Calculated properties

compound & symmetry & case & functional & average volume per atom [Å3/atom] & measured \\
\hline
Ta2Si & I4/mcm & -1% biaxial strain in the (100) plane & LDA & 15.3 & - \\
LaNbO$_4$ (lanthanum orthoniobate) & P$\bar{4}$m2, #115 & - & MACE-MPA-0 (machine-learned potential) & 12.8 & LaNbO4 (C2/c): volume = 13.95 Å³/atom (diffraction) \\
rock-salt zinc monoxide & Fm$\bar{3}$m, #225 & (001) in-plane biaxial strain of -1.6% & rigid-ion Morse (force field) & 8.9 & unstrained ZnO (P63mc): volume = 11.90 Å³/atom (293 K, diffraction) \\
BaPtGe & P213 & - & PBE & 27.2 & volume = 25.59 Å³/atom (diffraction) \\
InBN$_2$ & P3m1, #156 & - & LDA & 10.2 & - \\
ZnHgSSe & P3m1 & at 0.5 GPa & PET-OMAD-S (machine-learned potential) & 23.6 & - \\
NiCuAl & P3m1, #156 & (10$\bar{1}$0) in-plane biaxial strain of +1.2% & PET-OMAD-S (machine-learned potential) & 12.2 & - \\
epsilon-elemental iron & - & - & EAM (force field) & 11.9 & Fe (Im-3m): volume = 11.84 Å³/atom (diffraction) \\